DFT results

## calcite-type scandium orthoborate, pressurized to 4.5 GPa
DFT-PBEsol results
lowest q = 0 optical phonon frequency ν_opt (minus sign if imaginary): 167.5 cm-1
mean phonon thermal conductivity κph at a temperature of 300 K: 16.16 W/mK
κph(300 K) perpendicular to the c axis: 16.67 W/mK
κL along the c axis at 300 K: 15.13 W/mK
isotropic average of the lattice thermal conductivity tensor at 300 K in the absence of isotopic disorder: 16.28 W/mK
measured: ScBO3 (R-3c) at ambient pressure: thermal conductivity 23 W/(m K) (along c, 300 K, absolute steady-state longitudinal heat flow)

## TiNi2Sn (space group Fm-3m)
DFT (LDA) results
elastic modulus C44: 82.81 GPa
Poisson's ratio (Hill): 0.396

## RuCu (space group P-6m2)
DFT-r2SCAN results
electronic DOS in a window of about ±0.2 eV centered on the Fermi energy: 1.192 states/eV per atom
mean Fermi speed: 3.778 10⁵ m/s
unscreened plasma energy averaged over polarisation directions: 7.327 eV
unscreened plasma energy in the basal plane: 7.996 eV
unscreened plasma frequency along c: 5.758 eV
orientationally averaged ρλ figure of merit: 4.752 10⁻¹⁶ Ω m²

## Ti3CdC (space group Pm-3m)
DFT (LDA) results
remark: without LO-TO splitting
highest optical phonon frequency at Γ: 696 cm-1

## silicon(IV) oxide (space group I4_1/amd)
non-SCC DFTB (tight binding) results
E − E_rutile: 148.7 meV per atom

## yttrium hypocarbide (space group R-3m)
DFT-r2SCAN results
electronic DOS in a window of about ±0.2 eV centered on the Fermi energy: 0.778 states/eV per atom
mean Fermi speed: 2.336 10⁵ m/s
unscreened plasma energy averaged over polarisation directions: 2.325 eV
unscreened plasma energy in the basal plane: 2.666 eV
unscreened plasma frequency along c: 1.417 eV
orientationally averaged ρλ figure of merit: 21.28 10⁻¹⁶ Ω m²

## AlB2N2P (space group P3m1), biaxially strained by -1% in the (0001) plane
DFT-r2SCAN results
E_strain: 3.047 meV per atom
direction-averaged in-plane stress σip (positive for tension): -5.163 GPa

## B1 columbium carbide
DFT-PBEsol results
length of lattice vector a: 4.448 Å
calculated density: 7.920 g/cc
nearest-neighbor distance averaged over all atoms: 2.224 Å
average distance d_avg from Nb to the 6 nearest atoms: 2.224 Å
measured: a = 4.458 Å (fcc), density 7.78 g/cm³ (theoretical density)

## L12 PdCu3 (space group Pm-3m)
optB86b-vdW results
remark: doubtful
mean Fermi speed: 6.893 10⁵ m/s

## HfZrNi4Si4 (space group Cmmm)
DFT-PBEsol results
V/N: 13.3 Å3/atom

## BeCdSSe (space group P3m1), biaxially strained by -1.5% in the (0001) plane
revPBE results
effective mass of electrons: 0.17 m_e

## hexagonal titanium diboride
DFT-r2SCAN results
electronic DOS in a window of about ±0.4 eV centered on the Fermi energy: 0.127 states/eV per atom

## Ba-122 (barium iron arsenide)
AM05+SOC results
electronic DOS in a window of about ±0.2 eV centered on the Fermi energy: 0.660 states/eV per atom

## Hg2SeS (space group P-4m2)
DFT-PBEsol results
calculated density: 7.809 g/cc
nearest-neighbor distance averaged over all atoms: 2.584 Å
average distance d_avg from S to the 4 nearest atoms: 2.563 Å
average distance d_avg from Se to the 4 nearest atoms: 2.650 Å

## PbZn2S2Se (space group I-4m2), lattice parameters set to CdZn2S2Se values
DFT-PBEsol results
nearest-neighbor distance averaged over all atoms: 2.353 Å
average distance from the Pb site to its 4 nearest neighbors: 2.705 Å

## InAuPdGe (space group P3m1)
DFT-PBEsol results
electronic DOS in a window of about ±0.2 eV centered on the Fermi energy: 0.404 states/eV per atom
mean Fermi speed: 8.347 10⁵ m/s
G_Hill: 12.92 GPa
E_VRH: 37.27 GPa
elastic modulus C11: 110.0 GPa
elastic modulus C12: 103.6 GPa

## Ca2PI (space group R-3m), -2.4% biaxial strain in the (11-20) plane
DFT-PBEsol results
length of lattice vector a: 4.187 Å
c: 21.46 Å
calculated density: 3.573 g/cc
nearest-neighbor distance averaged over all atoms: 2.892 Å
minimum first-shell coordination distance d_min of Ca: 2.778 Å
maximum first-shell bond length around calcium: 2.821 Å
measured: unstrained Ca2PI (R-3m): a = 4.31, c = 22.19 Å (diffraction)

## Sr2ClF3 (space group Pn-3m)
DFT-PBEsol results
highest Gamma-point phonon wavenumber of the calculated cell: 306.5 cm-1

## Mg4TeSe3 (space group Cm)
DFT (LDA) results
alloy formation enthalpy from the P63mc parent compounds MgTe and MgSe: 16.06 meV per atom

## Ta (space group Im-3m)
DFT-PBEsol results
highest Gamma-point phonon wavenumber of the calculated cell: 169.3 cm-1
Poisson's ratio (Hill): 0.345
polycrystalline longitudinal sound velocity: 4.253 km s⁻¹
vt (polycrystal): 2.068 km s⁻¹
Debye characteristic temperature from elastic data: 265.6 K
measured: Poisson's ratio 0.35 (body-centered cubic), longitudinal speed of sound 4.14 km/s, transverse speed of sound 2036 m/s (293 K), Debye temperature 245 K (bcc, calorimetric, approximate)

## Ti2TaNbC4 (space group P4/mmm)
DFT-PBEsol results
E_form: -0.84 eV per atom

## delafossite CuInO2 (space group R-3m)
PET-OMAD-S (machine-learned potential) results
remark: without LO-TO splitting
highest optical phonon frequency at Γ: 651 cm-1
measured: highest zone-centre phonon 678 cm⁻¹ (3-layer polytype, powder, Raman)

## silver bismuth ditelluride (space group R-3m)
DFT-PBEsol results
elastic modulus C13: 49.09 GPa
elastic modulus C33: 75.23 GPa
elastic modulus C44: 26.48 GPa
Poisson's ratio (Hill): 0.344
polycrystalline longitudinal sound velocity: 3.198 km s⁻¹
vt (polycrystal): 1.560 km s⁻¹

## cubic trilithium antimonide, uniaxial [111] strain of -2.25%, laterally clamped
DFT-PBEsol results
computed minimum direct energy gap: 2.420 eV
measured: Li3Sb (Fm-3m): smallest direct gap 3.1 eV (film, optical)

## Hf2ZrCN2 (space group P3m1)
PET-OMat-S (machine-learned potential) results
bulk modulus B: 230 GPa

## YSi2 (space group I4/mmm)
DFT-PBE results
electronic DOS in a window of about ±0.2 eV centered on the Fermi energy: 0.366 states/eV per atom
mean Fermi speed: 7.535 10⁵ m/s

## wurtzite AlN (space group P63mc), +1% biaxial strain in the (0001) plane
DFT-r2SCAN results
directionally averaged hole effective mass (harmonic mean): 0.677 m_e
E_strain: 2.967 meV per atom
direction-averaged in-plane stress σip (positive for tension): 4.745 GPa

## cubic barium metastannate (space group Pm-3m), pressurized to 20 GPa
DFT-PBE results
effective mass of electrons: 0.22 m_e
measured: BaSnO3 (cubic perovskite, Pm-3m): electron mass 0.19 m_e (film, 1.6e+19 carriers per cm³, n-type doped)

## NiCu2Al3 (space group P4/mmm)
DFT (LDA) results
V/N: 12.1 Å3/atom

## wurtzite ZnTe (space group P63mc), +2.4% uniaxial strain along [0001]
PET-OMAD-S+D3(BJ) (machine-learned potential) results
V/N: 27.3 Å3/atom
measured: unstrained ZnTe (P63mc): volume 27.59 Å³/atom (diffraction)

## NbRuSi (space group F-43m)
DFT-PBEsol results
calculated density: 7.348 g/cc
nearest-neighbor distance averaged over all atoms: 2.535 Å
length of lattice vector a: 5.855 Å
average distance from the Nb site to its 4 nearest neighbors: 2.535 Å

## ZrHfC2 (space group P4/mmm)
PET-OMat-S (machine-learned potential) results
bulk modulus B: 229 GPa